[PBE+D2] Al3SbAs2 (P3m1): harmonic average of the effective mass of holes over crystal directions = 0.236 m_0
[revPBE+D3(BJ)] ordered Ga0.5Al0.5BN2 (P3m1), at p = 4 GPa: volume = 9.2 Å^3/atom
[DFT-PBE] Pd-Au-Sn compound Pd3Au3Sn2 (R3m): volume = 18.1 Å^3/atom
[DFT (LDA)] Ni-Ag-In compound NiAgIn3 (P3m1): mean density of states in a window of roughly ±0.2 eV centred on EF = 0.289 states/eV per atom
[PBE+D3(BJ)] tungsten molybdenum vanadium telluride (WMo2VTe8) (Pm), +0.5% biaxial strain parallel to (001): volume = 24.0 Å^3/atom
[DFT-PBEsol] ordered Ba0.5Sr0.5RuO3 (Amm2), under +3% shear between [001] and [010]: mean density of states in a window of roughly ±0.2 eV centred on EF = 0.599 states/eV per atom, total energy per atom referenced to zero strain = 2.711 meV/atom, σ_shear = 2.289 GPa
[DFT-PBEsol] potassium silver gallium hydride (K2AgGaH6) (Fm-3m): a-axis length = 7.750 Å, density = 3.736 g cm⁻³, mean distance to the closest neighbouring atom = 2.060 Å, smallest first-neighbour distance of hydrogen = 1.874 Å, longest H bond length in the first coordination shell = 2.001 Å
[DFT (r2SCAN)] Na2LiF3 (P-3m1), +1% biaxial strain in the (0001) plane: calculated smallest direct gap = 7.375 eV
[PBE+D3(BJ)] Ag2S (silver(I) sulfide) (Fm-3m): volume = 19.2 Å^3/atom [lab value: Ag2S (P21/c): volume = 18.93 Å³/atom (diffraction)]
[PBE+D3(BJ)] ordered GaTe0.5Se0.25S0.25 (Pm): average electron effective mass = 0.29 m_0
[EAM (force field)] Pt-Ni compound PtNi4 (R-3m), biaxially strained by +2% in the (0001) plane, cell otherwise fixed: total energy per atom referenced to zero strain = 11.33 meV/atom, average of the two in-plane principal stresses (tension taken as positive) = 7.280 GPa
[DFT (LDA)] InScNP (P3m1): volume = 18.7 Å^3/atom
[DFT-PBE] Y-Fe-Ni-Zn compound YFe2NiZn2 (P6/mmm): a-axis length = 8.756 Å, unit-cell parameter c = 4.188 Å
[DFT-PBE] cubic aluminium phosphide, uniaxial [001] strain of +3%, laterally clamped: total energy per atom referenced to zero strain = 7.142 meV/atom, uniaxial stress (+ tensile, − compressive) = 3.690 GPa
[PET-OMat-S (machine-learned potential)] indium scandium nitride (InSc2N3) (Immm), in the unit cell of YSc2N3 (remark: without LO-TO splitting): highest optical phonon frequency at Γ = 499 cm⁻¹
[DFT-PBEsol] W2Ge3C5 (I-4m2): volume = 12.3 Å^3/atom
[vdW-DF-cx] ordered In0.5Ga0.5N (P3m1), -3% uniaxial deformation along [1-100] (remark: doubtful: the gap is so narrow that the bands may be crossed or inverted): calculated smallest direct gap = 0.121 eV [lab value: In0.5Ga0.5N (alloy, wurtzite, P63mc): band gap = 1.75 eV (film, 295 K, optical absorption)]
[PET-OMat-S (machine-learned potential)] niobium molybdenum nitride (NbMoN2) (P-3m1): bulk modulus B0 = 320 GPa
[DFT (LDA)] CuInO2 (copper indium oxide) (R3m): volume = 13.1 Å^3/atom [lab value: CuInO2 (R-3m): volume = 13.60 Å³/atom (diffraction)]
[DFT-PBE] lithium cobalt arsenide (Li2Co12As7) (P-6): volume = 12.8 Å^3/atom
[PET-MAD-S 1.6 (machine-learned potential)] ordered Ga0.5Al0.5N (R3m): GH = 121.8 GPa, aggregate Young's modulus Y (VRH) = 302.7 GPa, C11 = 397.2 GPa, C12 = 114.5 GPa, C13 = 77.17 GPa, C33 = 433.5 GPa
[DFT-PBEsol] copper indium tin phosphide (CuInSn2P4) (I-4), +1.2% uniaxial deformation along [001]: a-axis length = 5.670 Å, unit-cell parameter c = 11.52 Å, density = 4.838 g cm⁻³, mean distance to the closest neighbouring atom = 2.375 Å, smallest first-neighbour distance of phosphorus = 2.277 Å, longest P bond length in the first coordination shell = 2.549 Å
[DFT-PBE] L12 YIn3: bulk modulus B0 = 54 GPa
[DFT (LDA)] ordered Ge0.25Si0.75O2 (C2), -0.8% biaxial strain parallel to (001): volume = 13.5 Å^3/atom
[SevenNet-l3i5 (machine-learned potential)] lead zirconium tin oxide (Pb2ZrSnO6) (P4mm) (remark: without LO-TO splitting): highest optical phonon frequency at Γ = 670 cm⁻¹
[DFT-PBE] cerium platinum silicide (CePtSi2) (Cmcm), +0.5% biaxial strain parallel to (100): a-axis length = 4.252 Å, b-axis length = 16.81 Å, unit-cell parameter c = 4.267 Å, density = 8.523 g cm⁻³, mean distance to the closest neighbouring atom = 2.607 Å, smallest first-neighbour distance of silicon = 2.422 Å [lab value: CePtSi2 (Cmcm): a = 4.288, b = 16.718, c = 4.238 Å (diffraction, on the paper's own axes)]
[DFT (LDA)] Ag-Cd-Pb compound Ag2CdPb (Fm-3m), in the unit cell of Li2CdPb: mean density of states in a window of roughly ±0.2 eV centred on EF = 0.303 states/eV per atom, avg. Fermi velocity vF = 11.19 10⁵ m/s
[DFT-PBEsol] ordered Ge0.75Si0.25 (P-6m2), -2% uniaxial deformation along [0001] (remark: without LO-TO splitting): highest optical phonon frequency at Γ = 465 cm⁻¹
[MACE-MPA-0 (machine-learned potential)] ordered Mg0.5Zn0.5O (P-6m2): C44 = 82.27 GPa
[DFT-PBE] SiGa (P63mc): mean density of states in a window of roughly ±0.2 eV centred on EF = 0.428 states/eV per atom, avg. Fermi velocity vF = 8.297 10⁵ m/s, energy per atom referenced to the I-4m2 structure = 59.30 meV/atom
[PET-OMat-S (machine-learned potential)] CaPCl (I4mm): lowest q = 0 optical phonon frequency ν_opt (minus sign if imaginary) = -70.92 cm⁻¹
[DFT-PBEsol] tantalum vanadium tungsten nitride (TaVWN3) (Amm2), at p = 3 GPa: volume = 9.6 Å^3/atom